Calculated properties

Formula & Space group & System & Theory & Remark & Result & expt. \\
\hline
LuAlH6 & R-3m & - & DFT-HSE06 & doubtful: it includes the strain energy of another functional's geometry & ΔH$_{f}$ -0.3 eV per atom & - \\
CrV$_{2}$S$_{4}$Se$_{2}$ & #156 & - & DFT-HSE06 & - & maximum atom-resolved spin moment 1.120 μ_B & - \\
SnTi$_{3}$ & #221 & - & DFT (LDA) & doubtful: the average over energy may be far from the value at the Fermi level itself, and can even change the other way & electronic DOS in a window of about ±0.2 eV centered on the Fermi energy 1.463 states/eV per atom & - \\
CSi$_{4}$ & #44 & - & DFT-PBEsol & doubtful: the k-mesh, or the interpolation on it, may be too coarse & electronic DOS in a window of about ±0.2 eV centered on the Fermi energy 0.072 states/eV per atom & - \\
FeMgLiO$_{3}$ & #44 & -1.5% [001] uniaxial strain & DFT-HSE06 & - & calculated band gap 3.4 eV & - \\
Pd$_{3}$MgNb$_{6}$ & #38 & - & DFT-HSE06 & - & electronic DOS in a window of about ±0.2 eV centered on the Fermi energy 0.547 states/eV per atom & - \\
stannite Cu2ZnGeSe4 & I-42m & +2% uniaxial strain along [110] & DFT-r2SCAN & - & lattice constant a 5.635 Å; c-axis lattice parameter 11.05 Å; density ρ 5.497 g/cm³; ⟨d$_{NN}$⟩ 2.409 Å; distance from germanium to the closest atom in its first coordination shell 2.414 Å; largest Ge–ligand distance in the first coordination shell 2.423 Å & unstrained Cu2ZnGeSe4 (stannite, I-42m): a = 5.622, c = 11.06 Å (300 K); unstrained Cu2ZnGeSe4 (tetragonal stannite, I-42m): density 5.5 g/cm³ (observed) \\
Ta$_{3}$Ba$_{4}$NaO$_{12}$ & #229 & - & HSEsol+SOC & - & calculated band gap 4.5 eV & - \\
In$_{3}$NaSb$_{2}$Te$_{2}$ & #115 & - & DFT-r2SCAN & - & volume 37 A^3/atom & - \\
Ti2Ir & Fd-3m & on the lattice of Ti2Co & DFT-r2SCAN & - & calculated band gap 0.0 eV & - \\
C$_{12}$H$_{4}$N$_{2}$S$_{2}$ & #2 & - & rVV10 & - & volume 12 A^3/atom & volume 12.47 Å³/atom (150 K, diffraction) \\
NiAg$_{2}$SiTe$_{4}$ & #121 & - & DFT-PBEsol & - & electronic DOS in a window of about ±0.2 eV centered on the Fermi energy 0.576 states/eV per atom & - \\
Ti2VNi3 & R-3m & - & DFT (LDA) & - & ΔH$_{f}$ -0.3 eV per atom & - \\
Ru$_{2}$ZrSi$_{3}$ & #139 & - & MACE-MPA-0 (machine-learned potential) & - & volume 16 A^3/atom & - \\
Pt$_{3}$WSe$_{8}$ & #12 & - & OFR2 & - & calculated band gap 0.0 eV & - \\
SnPb$_{4}$S$_{3}$Se$_{2}$ & #139 & - & AM05 & doubtful: it includes the strain energy of another functional's geometry & ΔH$_{f}$ -0.6 eV per atom & - \\
Sc5CoGa4 & P4/mmm & - & vdW-DF2 & - & electronic DOS in a window of about ±0.2 eV centered on the Fermi energy 0.431 states/eV per atom; electron spin polarization in an energy window around E$_{F}$ 9.63 %; maximum atom-resolved spin moment 0.862 μ_B & - \\
Ni$_{3}$Ag$_{5}$ & #38 & - & DFT-PBEsol & - & electronic DOS in a window of about ±0.2 eV centered on the Fermi energy 0.826 states/eV per atom; electron spin polarization in an energy window around E$_{F}$ -50.56 %; maximum atom-resolved spin moment 0.503 μ_B & - \\
SrZrO3 & Pnma & +1.2% uniaxial strain along [100] & CAM-B3LYP & - & volume 14 A^3/atom & unstrained SrZrO3 (Pnma): volume 13.79 Å³/atom (diffraction) \\
Mo$_{12}$AlTi & #10 & under 12 GPa pressure & DFT-r2SCAN & - & largest Mo–ligand distance in the first coordination shell 3.124 Å; relative volume change -4.385 % & - \\
Zr3O & P6322 & +1% biaxial strain in the (0001) plane & TASK & - & calculated band gap 0.0 eV & - \\
In2Ge2O7 & P43212 & on the lattice of Y2Ge2O7 & DFT-r2SCAN & - & minimum optical phonon frequency ω$_{min}$ at the Γ point (imaginary modes negative) 51.85 1/cm; average high-frequency dielectric constant 4.050; zero-frequency electronic refractive index (directional average) 2.012 & - \\
Ni$_{2}$Co$_{3}$IrRu$_{2}$ & #47 & +1.5% (001) biaxial strain, out-of-plane dimension fixed & PET-OMat-S (machine-learned potential) & - & energy relative to the unstrained structure 7.970 meV atom⁻¹; mean biaxial stress (tension positive) 6.781 GPa & - \\
C6H4BrNO & P21 & - & HSE06+D3(BJ) & - & calculated band gap 2.2 eV & - \\
Al$_{5}$Ni$_{2}$Co$_{2}$Pt & #160 & - & DFT-PBEsol & - & electronic DOS in a window of about ±0.2 eV centered on the Fermi energy 0.653 states/eV per atom & - \\
rhombohedral LaFeO3 & R-3c & -2% uniaxial strain along [11-20] & SevenNet-0 (machine-learned potential) & doubtful & energy relative to the unstrained structure 1.508 meV atom⁻¹; applied uniaxial stress (σ > 0 for tension) -3.584 GPa & - \\
ZrSi$_{7}$C$_{3}$Ge$_{5}$ & #160 & - & DFT-r2SCAN & - & ΔH$_{f}$ 0.2 eV per atom & - \\
Co$_{3}$Ir$_{3}$WTa & #38 & - & v2-sregTM & - & electronic DOS in a window of about ±0.2 eV centered on the Fermi energy 0.472 states/eV per atom; electron spin polarization in an energy window around E$_{F}$ -0.52 %; maximum atom-resolved spin moment 1.021 μ_B & - \\
Cd4Hf3SnO12 & P-1 & +3% uniaxial strain along [001], other dimensions held & DFT-r2SCAN & - & strong-absorption onset (α = 10 μm⁻¹) 4.014 eV; R(589 nm) 13.95 %; n at 589 nm 2.192; imaginary refractive index (589 nm) 0.000; n at 193 nm 2.495; imaginary refractive index (193 nm) 1.128 & - \\
PdMoS$_{4}$ & #14 & cell parameters taken from MoPdSe$_{4}$ & DFT-HSE06 & - & electronic DOS in a window of about ±0.4 eV centered on the Fermi energy 0.414 states/eV per atom & - \\
YI3 & - & sheet, on the lattice of NpI3 & PBEsol+U & - & electron affinity χ 3.8 eV & - \\
Ni$_{3}$Mg$_{2}$As & #166 & - & DFT (LDA) & doubtful: it includes the strain energy of another functional's geometry & ΔH$_{f}$ -0.4 eV per atom & - \\